trigonal Al8Se5S3 in P3m1, point defect Sn_Al (site 5 of 8), 1/24 substitution; r2SCAN0; computed max. energy gap near EF: 1.502 eV; computed energy gap between occupied and unoccupied states: 0.000 eV; maximum local spin moment: 0.038 μB
tetragonal TaZrCu in I4mm; PBEsol; DOS near EF (about ±0.4 eV): 0.883 states/eV per atom
orthorhombic TiSnO4 in Pmn21, neutral point defect v_O (next to 2 Sn and 1 Ti), calculated in a cell of 24 atoms; HSEsol; computed max. energy gap near EF: 2.025 eV; computed energy gap between occupied and unoccupied states: 2.025 eV
trigonal CuSb2AlTe5 in P3m1; LDA (remark: doubtful: the average over energy may be far from the value at the Fermi level itself, and can even change the other way); DOS near EF (about ±0.4 eV): 0.250 states/eV per atom
monoclinic Ir4ZnAlB4 in C2/m, (110) facet, 8.5 Å thick layer; PBEsol; average nearest-neighbor distance: 2.158 Å; film thickness (nucleus to nucleus): 7.708 Å; shortest interatomic distance: 1.950 Å
rhombohedral InAlO3 in R3c, (11-20) facet, 10.3 Å thick layer; vdW-DF-cx (remark: doubtful: it includes the strain energy of another functional's geometry); surface energy per unit area: 1.65 J/m^2
2H-SiC in P63mc, (10-10) surface, 10.6 Å film, hydrogen-capped; PBE; CBM depth below vacuum: 2.27 eV
Ge4P2BrCl, point defect Se_Cl in a sheet, 1/4 substitution; PBEsol; substitution energy E_sub: 1.34 eV
monoclinic Ti4GeSi7 in C2; LDA; DOS near EF (about ±0.4 eV): 0.340 states/eV per atom
orthorhombic TiTaRu2Al2 in Pmm2, point defect Co_Ru (next to 4 Al and 4 Ti), 12.5% Co doping; PBEsol; cell length a: 3.090 Å; length of lattice vector b: 4.300 Å; c-axis length: 13.20 Å; average of the 8 shortest interatomic distances from the doping site: 2.594 Å; relative change in volume per atom: -0.914 %
rock salt tantalum carbide in Fm-3m, (110) facet, 6.3 Å thick layer; RPBE; electron work function: 3.99 eV [lab value: TaC (Fm-3m): work function = 3.8 eV]
monoclinic HfTaSe4 in P2/m, ultrathin sheet, 1L; rev-vdW-DF2; electron work function: 4.99 eV
cubic gold diantimonide in Pa-3, (001) facet, 13.3 Å thick layer; PBE+D4 (remark: doubtful: it includes the strain energy of another functional's geometry); surface energy per unit area: 0.71 J/m^2
trigonal NbMoCN in P3m1, neutral point defect Nb_Mo, 36-atom supercell, referenced to the pure elements; PBE; defect formation energy: -0.68 eV
orthorhombic magnesium silicon phosphide in Pna21, (010) facet, 12.1 Å thick layer; LDA (remark: doubtful: it includes the strain energy of another functional's geometry); surface energy per unit area: 0.87 J/m^2
InCr3O4Cl4 in Pmm2; rVV10; cell length a: 3.906 Å; length of lattice vector b: 6.692 Å; c-axis length: 7.815 Å; density: 3.874 g/cc; average nearest-neighbor distance: 2.150 Å; average spacing between adjacent layers: 7.815 Å
hexagonal NbWS4 in P-6m2, point defect Ta_Nb, 1/4 substitution; PBE+D3(BJ); DOS near EF (about ±0.4 eV): 0.350 states/eV per atom
trirutile-type lithium hexafluorotitanate, (001) facet, 17.8 Å thick layer; PBEsol; CBM depth below vacuum: 3.62 eV
rhombohedral HfTaC2 in R-3m, (11-20) facet, 8.0 Å thick layer; PBEsol; surface energy per unit area: 3.73 J/m^2
rhombohedral Cd5SeTe4 in R3m; r2SCAN; computed band gap: 0.79 eV [lab value: Cd5SeTe4 (alloy, F-43m): band gap = 1.43 eV (photoluminescence)]
CdMnTi2O6 in Pc; LDA (remark: not the ground state); maximum local spin moment: 4.650 μB
hexagonal MnPdGe in P-62m; PBE; DOS near EF (about ±0.2 eV): 0.310 states/eV per atom; near-EF spin polarization: -37.43 %; maximum local spin moment: 3.283 μB
monoclinic ZrSnSe4 in P2/m, ultrathin sheet, 1L; PBE+D3(BJ); cleavage energy: 0.39 J/m^2
hexagonal LiRh in P-6m2, (11-20) facet, 5.3 Å thick layer; PBEsol; surface energy per unit area: 1.86 J/m^2